Zn9Se8Cl2 [Pm]; r2SCAN+rVV10; bulk modulus: 47 GPa
Li3Mn3O8 [R-3m, rhombohedral]; r2SCAN; largest atomic moment: 2.37 μB; magnetisation: 0.70 T; size of the spin polarisation at Fermi level: 100 %; lead of parallel spins over the best other order: 7.5 meV per magnetic atom
MnUO4 [Cmmm, orthorhombic]; r2SCAN+U; calculated least direct gap: 0.92 eV
Mn4GaSe4S4 [F-43m]; r2SCAN+rVV10; volume: 20.3 Å³ per atom
PtTe2 [P-3m1]; the RPA on formation and cohesion (on r2SCAN's orbitals); formation energy by the RPA: -0.41 eV per atom; cohesive energy by the RPA: 3.75 eV per atom [experiment: formation enthalpy -81 kJ/mol (powder, 298.15 K, calorimetry)]
Pd12Cu3Sn4 [P63/m, hexagonal]; r2SCAN; shear modulus: 36 GPa; Young's modulus: 101 GPa
Zn17Ti15N32 [P1], (110) surface; r2SCAN; surface energy: 1.33 J/m²
LaCo2Ga5 [P4/mmm, tetragonal]; r2SCAN; volume: 17.2 Å³ per atom
Ir2Sn3Ge [R3m]; r2SCAN; shear modulus: 25.9 GPa; Young's modulus: 73 GPa
Nb2S [C2/m]; r2SCAN+D4; density: 6.88 g/cm³; energy above competing phases: 20 meV/atom; states at Fermi level: 0.55 per eV per atom
ScNi2P2 [I4/mmm, tetragonal]; r2SCAN; density: 5.77 g/cm³; energy above competing phases: 6 meV/atom; cohesive energy: 5.03 eV/atom; states at Fermi level: 0.28 per eV per atom
Rb2HgCdF6 [I4/m, tetragonal]; r2SCAN; volume: 17.7 Å³ per atom